DFT results

ordered W0.25Mo0.75Te2 [Pmm2, #25], +1.6% biaxial strain in the (010) plane; rev-vdW-DF2; volume 26.0 Å³ per atom
AlTaO4 [I-4m2, #119], -1% biaxial strain in the (001) plane; GGA-PBE; volume 11.7 Å³ per atom; vs lab value: unstrained AlTaO4 (C2/m): volume = 11.73 Å³/atom (diffraction)
Cs2PbF6 [Fm-3m, #225]; PBE+D3; volume 21.9 Å³ per atom
SrCaHfZrO6 [F-43m]; r²SCAN; volume 13.9 Å³ per atom
ordered SnSe0.5Te0.5 [R-3m, #166], at 1.5 GPa; r²SCAN; volume 28.7 Å³ per atom
ordered InGa0.5Al0.5O3 [Cm, #8]; MACE-MPA-0 (machine-learned potential); volume 12.3 Å³ per atom
Ba2MnCrO6 [P4/mmm, #123]; GGA-PBE (remark: not the ground state); volume 12.3 Å³ per atom
HfTa [R-3m, #166]; MACE-MPA-0 (machine-learned potential); volume 20.2 Å³ per atom